DFT results

- calcium iron oxide Ca₂FeO₄ [Cmce]: DFT-r2SCAN D_calc 4.04 g cm⁻³, energy above the convex hull of competing phases -5 meV/atom, cohesive energy Ec 5.44 eV atom⁻¹, DOS at EF 0.12 per eV per atom
- SbSiTe₄ [P3̄]: r2SCAN+rVV10 average volume per atom 33.8 Å³/atom
- NaCo2Se2 [I4/mmm]: DFT-r2SCAN formation energy from the elements -0.51 eV atom⁻¹
- BiAg₂GeO₅ [P2₁/c]: r2SCAN+rVV10 D_calc 7.47 g cm⁻³, energy above the convex hull of competing phases 94 meV/atom, cohesive energy Ec 4.03 eV atom⁻¹
- tantalum gallium carbide TaGaC [Ama2]: DFT-r2SCAN formation energy from the elements -0.42 eV atom⁻¹
- MgS [F-43m]: r2SCAN+rVV10 average volume per atom 22.5 Å³/atom [measured: MgS (Fm-3m): volume 17.61 Å³/atom (diffraction)]
- RaMn2N2 [Pnma]: DFT-r2SCAN shear modulus of elasticity 36 GPa, Young's modulus 92 GPa
- lithium barium niobium telluride LiBaNbTe₄ [I4̄]: r2SCAN+rVV10 average volume per atom 36.8 Å³/atom
- yttrium cobalt titanium nitride YCoTi₂N₄ [P2₁/m]: DFT-r2SCAN formation energy from the elements -1.48 eV atom⁻¹
- scandium sulfide Sc₃S₄ [Cmmm]: DFT-r2SCAN formation energy from the elements -2.21 eV atom⁻¹
- potassium silver phosphide KAg₃P [P6₃/mmc]: DFT-r2SCAN magnetic moment per atom 0.00 Bohr magnetons per atom
- zinc gold fluoride ZnAuF₃ [P2₁/c]: DFT-r2SCAN D_calc 8.09 g cm⁻³, energy above the convex hull of competing phases 47 meV/atom, cohesive energy Ec 3.34 eV atom⁻¹, DOS at EF 0.18 per eV per atom
- AgHf2Se4 [P2/m]: r2SCAN+rVV10 formation energy from the elements -1.29 eV atom⁻¹
- manganese molybdenum nitride Mn₃MoN₄ [Pnma]: DFT-r2SCAN average volume per atom 12.9 Å³/atom
- iron germanide Fe₄Ge₃ [Cmcm]: DFT-r2SCAN formation energy from the elements 0.04 eV atom⁻¹
- iron silicide FeSi₃ [Pm3̄m]: DFT-r2SCAN average volume per atom 13.2 Å³/atom
- Ag5TiS4 [Cm]: r2SCAN+rVV10 average volume per atom 20.2 Å³/atom
- rubidium copper cobalt oxide RbCuCoO₂ [R3m]: r2SCAN+U magnetic moment per atom 0.00 Bohr magnetons per atom
- manganese rhodium antimonide MnRh₃Sb₄ [C2/m]: r2SCAN+rVV10 D_calc 9.07 g cm⁻³, energy above the convex hull of competing phases 59 meV/atom, cohesive energy Ec 4.47 eV atom⁻¹, DOS at EF 0.43 per eV per atom
- FeCN₃H₆S₂ [P1̄]: r2SCAN+rVV10 D_calc 1.96 g cm⁻³, energy above the convex hull of competing phases 7 meV/atom, cohesive energy Ec 4.00 eV atom⁻¹
- RhAu3Sb2 [P1]: r2SCAN+rVV10 D_calc 13.14 g cm⁻³, energy above the convex hull of competing phases 59 meV/atom, cohesive energy Ec 4.00 eV atom⁻¹, DOS at EF 0.24 per eV per atom
- calcium selenate [P4̄3m]: DFT-r2SCAN average volume per atom 14.8 Å³/atom
- RhOSe [R3̄m]: r2SCAN+rVV10 D_calc 7.33 g cm⁻³, energy above the convex hull of competing phases 270 meV/atom, cohesive energy Ec 4.28 eV atom⁻¹, DOS at EF 0.70 per eV per atom
- FeCo3 [Fm-3m]: DFT-r2SCAN maximum atomic magnetic moment μ_max 2.94 Bohr magnetons, volume magnetization μ0M 2.24 T, magnitude of the spin polarisation P at the Fermi energy 71 %, energy of the lowest non-ferromagnetic order relative to the ferromagnetic state 289.7 meV per magnetic atom
- thallium iron telluride TlFeTe₂ [P2₁/c]: r2SCAN+rVV10 average volume per atom 31.5 Å³/atom
- Ba2SnTcO6 [P4/mmm]: r2SCANh formation energy from the elements -2.45 eV atom⁻¹
- copper tungsten oxide Cu₃WO₆ [Pa3̄]: r2SCAN+U D_calc 6.64 g cm⁻³, energy above the convex hull of competing phases 21 meV/atom [measured: density 6620 kg/m³]
- Mo2C [Pbcn]: DFT-r2SCAN shear modulus of elasticity 156 GPa, Young's modulus 401 GPa [measured: shear modulus 139 GPa (ultrasonic pulse-echo), Young's modulus 351 GPa (ultrasonic pulse-echo)]
- niobium germanide Nb₅Ge₃ [I4/mcm], spin polarization neglected: DFT-r2SCAN formation energy from the elements -0.54 eV atom⁻¹
- gallium silicide Ga₅Si [C2/c]: DFT-r2SCAN D_calc 5.49 g cm⁻³, energy above the convex hull of competing phases 192 meV/atom, cohesive energy Ec 2.95 eV atom⁻¹, DOS at EF 0.29 per eV per atom
- aluminum tungsten oxide Al₂WO₆ [P3̄1m]: r2SCANh theoretical minimum vertical gap between the valence and conduction bands 4.12 eV, D_calc 6.68 g cm⁻³, energy above the convex hull of competing phases 39 meV/atom
- ordered Sc₀.₆In₀.₄N [Pm]: DFT-r2SCAN formation energy from the elements -1.26 eV atom⁻¹